Calculated properties

[PET-OMat-S (machine-learned potential)] Hg3Zn5Te8 (P3m1, No. 156): average volume per atom = 32.2 Å^3/atom
[DFT (LDA)] In2PAs (P3m1, No. 156): average volume per atom = 26.0 Å^3/atom
[MACE-MPA-0 (machine-learned potential)] Sr7CaTi8O24 (Pm-3m, No. 221): average volume per atom = 12.2 Å^3/atom
[DFT-PBE] cubic perovskite SrSnO3: average volume per atom = 13.8 Å^3/atom [experimental value: SrSnO3 (Pnma): volume 13.13 Å³/atom (diffraction)]
[DFT-PBE] ZrHf3O8 (C222, No. 21): average volume per atom = 14.1 Å^3/atom
[DFT-PBE] cinnabar-type CdTe (P3121), +1.5% biaxial strain in the (0001) plane: average volume per atom = 32.4 Å^3/atom [experimental value: unstrained CdTe (F-43m): volume 34.01 Å³/atom (diffraction)]
[PBE+D3(BJ)] AlB3N4 (Pmm2, No. 25), at 2 GPa: average volume per atom = 9.4 Å^3/atom
[r2SCAN+rVV10] PtS2 (P-3m1, No. 164) (remark: doubtful: it relaxed to a cell whose proportions differ from the given one's by over 8%): average volume per atom = 18.7 Å^3/atom [experimental value: volume 18.26 Å³/atom (diffraction)]
[DFT-PBEsol] CoNiPAs (Pmm2, No. 25), at 16 GPa: average volume per atom = 11.8 Å^3/atom
[DFT-PBEsol] Ga3Al3P5As (P3m1), +1% biaxial strain in the (0001) plane: average volume per atom = 21.0 Å^3/atom
[PBE+D3(BJ)] In2Ga6Se5S3 (P3m1), -0.8% uniaxial strain along [11-20]: average volume per atom = 24.4 Å^3/atom
[MACE-MPA-0 (machine-learned potential)] Co4Hf4Si7 (I4/mmm, No. 139): average volume per atom = 13.8 Å^3/atom
[PET-MAD-S 1.6 (machine-learned potential)] Na2Ti3Cl8 (R3m): average volume per atom = 21.9 Å^3/atom [experimental value: volume 22.04 Å³/atom (diffraction)]
[vdW-DF-cx] WMoSe6 (Amm2): average volume per atom = 23.9 Å^3/atom
[PET-OMat-S (machine-learned potential)] Au10InBi (C2, No. 5), -1.5% biaxial strain in the (100) plane: average volume per atom = 19.1 Å^3/atom
[DFT-r2SCAN] TiC (P6_3mc, No. 186): average volume per atom = 11.1 Å^3/atom [experimental value: TiC (Fm-3m): volume 10.13 Å³/atom (diffraction)]
[PBE+U] CoWO3F (P21/c): average volume per atom = 11.6 Å^3/atom
[DFT-PBE] beta-MoSi2 (P6222): average volume per atom = 13.5 Å^3/atom [experimental value: MoSi2 (I4/mmm): volume 13.42 Å³/atom (diffraction)]
[DFT-PBE] Al3N2As (P3m1, No. 156): average volume per atom = 13.9 Å^3/atom
[PET-MAD-S 1.6 (machine-learned potential)] GeSiO4 (C2, No. 5), at 3 GPa: average volume per atom = 13.9 Å^3/atom
[PET-OMat-S (machine-learned potential)] GaAlN2 (P3m1, No. 156), +2.25% biaxial strain in the (0001) plane: average volume per atom = 11.6 Å^3/atom
[MACE-MPA-0 (machine-learned potential)] Hf3SnO8 (I-42m): average volume per atom = 11.4 Å^3/atom
[MACE-MPA-0 (machine-learned potential)] Cr2GaC MAX phase (P6_3/mmc, No. 194), -3% uniaxial strain along [1-100]: average volume per atom = 11.1 Å^3/atom
[DFT-PBEsol] ScInGa2Al2N6 (Cm, No. 8), +1% biaxial strain in the (100) plane: average volume per atom = 12.3 Å^3/atom